Computed values

crystal, space group, case, method, result, experimental value
HfW4C5, R3m, compare: mixture, DFT (PBEsol), volume V from the PBE functional revised for solids (PBEsol) 10.65 Å3/atom; E_form at the PBEsol level -0.297 eV atom⁻¹, -
Be2B6O11, "P-1, No. 2", compare: mixture, DFT (PBEsol), volume V from the PBE functional revised for solids (PBEsol) 7.13 Å3/atom; E_form at the PBEsol level -2.536 eV atom⁻¹, -
AgNOF4, "P21/c, No. 14", compare: mixture, DFT (PBEsol), volume V from the PBE functional revised for solids (PBEsol) 14.60 Å3/atom; E_form at the PBEsol level -0.864 eV atom⁻¹, -
HfMnZn2, P63mc, compare: mixture, DFT (PBEsol), volume V from the PBE functional revised for solids (PBEsol) 14.88 Å3/atom; E_form at the PBEsol level -0.101 eV atom⁻¹; largest magnetic moment on any atom in GGA-PBEsol 3.27 Bohr magnetons, -
YPt, Cmcm, compare: structure, DFT (PBEsol), volume V from the PBE functional revised for solids (PBEsol) 21.49 Å3/atom; E_form at the PBEsol level -1.217 eV atom⁻¹, "YPt (Pnma): formation enthalpy -208 kJ/mol, or -1.078 eV/atom (powder, direct synthesis calorimetry at 1473 K)"
NbAs2, "C2/m, No. 12", compare: mixture, DFT (PBEsol), volume V from the PBE functional revised for solids (PBEsol) 17.71 Å3/atom; E_form at the PBEsol level -0.593 eV atom⁻¹, "volume 18.01 Å³/atom (295 K, diffraction)"
Nb2Tc, I4/mmm, compare: elements, DFT (PBEsol), volume V from the PBE functional revised for solids (PBEsol) 16.31 Å3/atom; E_form at the PBEsol level -0.258 eV atom⁻¹, -
LiNa5B6O12, "C2, No. 5", compare: mixture, DFT (PBEsol), volume V from the PBE functional revised for solids (PBEsol) 8.30 Å3/atom; E_form at the PBEsol level -2.271 eV atom⁻¹, -
BiCo2Hf, "Fm-3m, No. 225", compare: mixture, DFT (PBEsol), volume V from the PBE functional revised for solids (PBEsol) 15.57 Å3/atom; E_form at the PBEsol level -0.014 eV atom⁻¹; largest magnetic moment on any atom in GGA-PBEsol 0.76 Bohr magnetons, -
Pt3NbSi, "P4/nmm, No. 129", compare: mixture, DFT (PBEsol), volume V from the PBE functional revised for solids (PBEsol) 15.48 Å3/atom; E_form at the PBEsol level -0.742 eV atom⁻¹, -
CaIr2O5, Pnnm, compare: mixture, DFT (PBEsol), volume V from the PBE functional revised for solids (PBEsol) 11.29 Å3/atom; E_form at the PBEsol level -1.408 eV atom⁻¹; largest magnetic moment on any atom in GGA-PBEsol 0.00 Bohr magnetons, -
VTi4N4, "I4/m, No. 87", compare: mixture, DFT (PBEsol), volume V from the PBE functional revised for solids (PBEsol) 9.98 Å3/atom; E_form at the PBEsol level -1.716 eV atom⁻¹; largest magnetic moment on any atom in GGA-PBEsol 0.00 Bohr magnetons, -